DFT results

| Formula | Space group | Theory | Calculated VBM–CBM gap [eV] | lab value |
|---|---|---|---|---|
| K$_2$As$_2$P | C2/m, No. 12 | PBE | 0.90 | - |
| SrAgAsO$_4$ | Cmcm, No. 63 | HSE06 | 3.18 | - |
| KRh2B2 | I4/mmm | r2SCAN | 0.00 | - |
| Pb$_2$LuSbO$_6$ | C2/c, No. 15 | HSE06 | 3.94 | - |
| LiAgI$_2$ | P4/mmm, No. 123 | HSE06 | 1.77 | - |
| BaCN$_2$ | R$\bar{3}$m, No. 166 | DD-RSH-CAM with spin-orbit coupling | 5.51 | - |
| Cu$_2$HgSe$_2$ | P$\bar{4}$m2, No. 115 | HSE06 | 0.00 | - |
| NaOH | R3m, No. 160 | r2SCAN | 3.75 | - |
| AgO | P4$_2$/mmc, No. 131 | PBEsol | 0.00 | AgO (P21/c): band gap 1.1 eV (upper end of a quoted experimental range) |
| CaMg3SiN4 | I41/a | HSE06 | 3.71 | - |
| HfMo$_2$O$_8$ | P$\bar{3}$m1, No. 164 | r2SCAN | 3.77 | - |
| KBH$_4$ | R3m, No. 160 | HSE06 | 7.45 | - |
| Li2Mg2O(O2)2 | P-3m1 | HSE06 | 4.13 | - |
| SbOBr | Pmn2$_1$, No. 31 | r2SCAN+D4 | 2.19 | - |
| LiPd$_2$Te | Fm$\bar{3}$m, No. 225 | r2SCAN | 0.00 | - |
| AgPb$_4$Te$_4$I | I4/m, No. 87 | HSE06 | 1.24 | - |